First-principles data

Compound & Symmetry & Functional & Result & observed \\
\hline
In$_{2}$CaP$_{2}$ & #166 & r2SCAN+rVV10 & cell volume per atom 25 Å3/atom & In2CaP2 (P63/mmc): volume = 24.39 Å³/atom (90 K, diffraction) \\
TlMnC$_{2}$O$_{6}$ & #2 & r2SCAN+U & m*$_{DOS}$ (electrons) 15 m_e; effective DOS N$_{c}$ (T = 300 K) 1.4e+21 cm^-3; ΔE to next CB (same spin) 2.09 eV; hole mass 6.4 m_e; m$_{dh}$* 6.4 m_e; valence band effective density of states N$_{v}$ at 300 K 4.1e+20 cm^-3 & - \\
PtY$_{2}$Sb & #38 & r2SCAN+rVV10 & Bader partial charge averaged over Y sites 1.72 e; Bader partial charge averaged over Pt sites -1.98 e; Bader partial charge averaged over Sb sites -1.47 e & - \\
Ir$_{4}$Er$_{3}$Ge$_{13}$ & #223 & DFT (r2SCAN) & d$_{NN}$(Ir–Ge) 2.48 Å; d$_{NN}$(Ge–Ge) 2.58 Å; d$_{NN}$(Er–Ge) 3.11 Å & - \\